When tetragonal GeS2 (space group I-42d) is calculated with rSCAN, the calculated smallest valence-to-conduction band gap at the same k-point is 3.135 eV.

We ran GW (G0W0@PBE) on rutile-type zinc fluoride and found that its calculated smallest valence-to-conduction band gap at the same k-point is 6.896 eV. In experiments on ZnF2 (P42/mnm), the band gap is 7.0 eV.

We ran PBE on Ag2 Pb1 S2 (space group #164) and found that its calculated smallest valence-to-conduction band gap at the same k-point is 0.358 eV.

We ran HSEsol on wurtzite CdS (space group P63mc) and found that its calculated smallest valence-to-conduction band gap at the same k-point is 2.137 eV. Experiment gives it a band gap of 2.45 eV (wurtzite, direct).

We ran PBE on B1 Ga1 P2 (space group #115) and found that its calculated smallest valence-to-conduction band gap at the same k-point is 0.713 eV.

When 2H-SiC (space group P63mc) (+1% biaxial strain in the (0001) plane) is calculated with GW (G0W0@PBE), the calculated smallest valence-to-conduction band gap at the same k-point is 4.849 eV. In experiments on unstrained SiC (cubic, F-43m), the smallest direct gap is 6.0 eV (300 K).

We ran GLLB-SC on alpha-gallium oxide (space group #167) (at 12 GPa) and found that its calculated smallest valence-to-conduction band gap at the same k-point is 5.692 eV. In the lab, Ga2O3 (α (corundum), R-3c) at ambient pressure shows a smallest direct gap of 5.3 eV.

We ran HSE06 on zinc-blende AlAs (space group F-43m) (+0.75% uniaxial strain along [111]) and found that its calculated smallest valence-to-conduction band gap at the same k-point is 2.805 eV. In experiments on unstrained AlAs (F-43m), the smallest direct gap is 3.02 eV (300 K).

When Al2 Os1 (space group #139) is calculated with PBEsol, the calculated smallest valence-to-conduction band gap at the same k-point is 1.235 eV.

We ran BLYP on MgCN2 (magnesium cyanamide) (space group #166) and found that its calculated smallest valence-to-conduction band gap at the same k-point is 4.678 eV.

We ran r²SCAN on low cristobalite (silica) and found that its calculated smallest valence-to-conduction band gap at the same k-point is 6.213 eV. When SiO2 (P42/mnm) is measured, the optical gap is 8.75 eV (single crystal, 290 K, optical absorption threshold).

When LaOCl (lanthanum oxychloride) (space group #129) (at 1.5 GPa) is calculated with PBEsol+D3, the calculated smallest valence-to-conduction band gap at the same k-point is 3.831 eV.